Co4VSc3 [P4/mmm, No. 123] by SevenNet-0 (machine-learned potential) → lowest zone-center optical phonon frequency (negative if imaginary) 57.25 1/cm
In4PAsBiSb [Pm, No. 6] by vdW-DF3-opt2 → calculated VBM–CBM gap 0.00 eV
WCo3 [R-3m] by GGA-PBEsol → density of states within about 0.4 eV of the Fermi energy 0.833 states/eV per atom, spin polarization near EF -5.27 %, highest spin moment of any atom 0.261 μB
SnSi3O8 [Cmmm, No. 65] by DD-PBE0 → calculated minimum direct band gap 6.283 eV
GaZnSc [P-62m, No. 189] by PET-OMat-S (machine-learned potential) (remark: without LO-TO splitting) → ω_max(Γ) 236 1/cm
Ga4AlNAs4 [R3m, No. 160] by MS1 → density of states within about 0.2 eV of the Fermi energy 0.027 states/eV per atom
Bi2ZnNi9 [P4/mmm, No. 123] by vdW-DF2 → formation energy from the elements 0.21 eV per atom
PdCu8 [I4/mmm], +1.2% uniaxial strain along [001] by r²SCAN → E_strain 0.277 meV/atom, tension-positive uniaxial stress 1.005 GPa
Y3LaSi4 [Amm2, No. 38], Amm2 order with 50% unlike pairs by HSE → calculated VBM–CBM gap 0.00 eV
UPd2Al3 [P6/mmm] by GGA-PBEsol (remark: not the ground state) → density of states within about 0.2 eV of the Fermi energy 1.420 states/eV per atom, spin polarization near EF 70.94 %, highest spin moment of any atom 1.970 μB; vs experimental value: ordered moment = 0.85 μB (hexagonal, for U)
MgCdPt4Ga2 [Cmmm] by HSE03 → density of states within about 0.2 eV of the Fermi energy 0.208 states/eV per atom
Y2FeCoGe4 [C2], +0.75% biaxial strain in the (001) plane by r²SCAN → cell length a 9.308 Å, unit-cell edge length b 16.59 Å, c-axis length 5.812 Å, calculated density 6.816 g/cm³, avg. NN distance rNN 2.486 Å, shortest Fe–neighbor distance in the first coordination shell 2.247 Å
α-Sn by GFN1-xTB (tight binding) → isotropic shear modulus μ (Hill approximation) 17.86 GPa, Hill-averaged Young's modulus 48.66 GPa, single-crystal elastic constant C11 74.51 GPa, single-crystal elastic constant C12 50.90 GPa, single-crystal elastic constant C44 23.57 GPa, νH 0.362; vs experimental value: C11 = 69 GPa (gray tin, 300 K), C12 = 29 GPa (diamond), C44 = 36.2 GPa (inelastic neutron scattering); Sn (I41/amd): shear modulus = 17.2 GPa; Sn (beta (white tin), I41/amd): Poisson's ratio = 0.33; Sn (body-centred tetragonal, I41/amd): Young's modulus = 55 GPa
NiAl4 [I4/m], +2.4% biaxial strain in the (001) plane by HSE → calculated VBM–CBM gap 0.00 eV
AsO2 [C2/m, No. 12] by rev-vdW-DF2 → cell volume per atom 12.5 A^3/atom; vs experimental value: AsO2 (Pnma): volume = 13.63 Å³/atom (diffraction)
Ga2Al2BaO7 [P63/m, No. 176], at 6 GPa by GGA-PBEsol → me* 0.37 m₀
B11 AgTi, +1.6% uniaxial strain along [110], other dimensions held by r²SCAN → density of states within about 0.2 eV of the Fermi energy 0.400 states/eV per atom, E_strain 2.030 meV/atom, tension-positive uniaxial stress 2.316 GPa
ZrSnPtS6 [P-31c] by r2SCAN+rVV10 → calculated VBM–CBM gap 1.57 eV
ZrSeTe [I212121, No. 24], +1% uniaxial strain along [010] by GGA-PBEsol → median optical excitation energy 3.209 eV, E_strain 0.171 meV/atom, tension-positive uniaxial stress 0.169 GPa
MgSO [Imm2, No. 44] by HSE → calculated minimum direct band gap 2.978 eV
In5AgLa [P4/mmm, No. 123], -2.25% biaxial strain in the (001) plane by GGA-PBEsol → cell volume per atom 24.5 A^3/atom
Zn2PbSrO2S2 [P3m1, No. 156] by vdW-DF-cx → formation energy from the elements -1.56 eV per atom
PtVTiS6 [Cm, No. 8], -1% biaxial strain in the (010) plane by r2SCAN+D3(BJ) → longest Ti bond length in the first coordination shell 2.507 Å, out-of-plane strain normal to (010) 0.303 %
GaZnPdIr2FeTi2 [I212121, No. 24], +2.4% uniaxial strain along [100], other dimensions held by HSE → density of states within about 0.4 eV of the Fermi energy 0.337 states/eV per atom, spin polarization near EF 10.04 %, highest spin moment of any atom 2.696 μB
Ni3Li7 [C2/m, No. 12] by r²SCAN → calculated VBM–CBM gap 0.00 eV
AlCrF6 [P4/mmm, No. 123], P4/mmm order with 67% unlike pairs by SevenNet-0 (machine-learned potential) → relative energy vs. Fm-3m ordering 7.216 meV/atom
TaCs2I6 [P-3m1, No. 164] by MACE-MPA-0 (machine-learned potential) → lowest zone-center optical phonon frequency (negative if imaginary) 10.70 1/cm
SnTa2TiS8 [P2/m, No. 10] by LDA → density of states within about 0.4 eV of the Fermi energy 0.460 states/eV per atom
CdAuCaGe2 [I-4m2, No. 119] by MACE-MPA-0 (machine-learned potential) (remark: without LO-TO splitting) → ω_max(Γ) 239 1/cm
B4NP2As [Pm, No. 6] by GAM → formation energy from the elements 0.04 eV per atom
MnNaKH6 [F-43m, No. 216] by LDA (remark: doubtful) → harmonic average of the effective mass of holes over crystal directions 1.788 m₀
Ba4Ge2N4Br2ICl [P1, No. 1] by HSE → calculated VBM–CBM gap 3.93 eV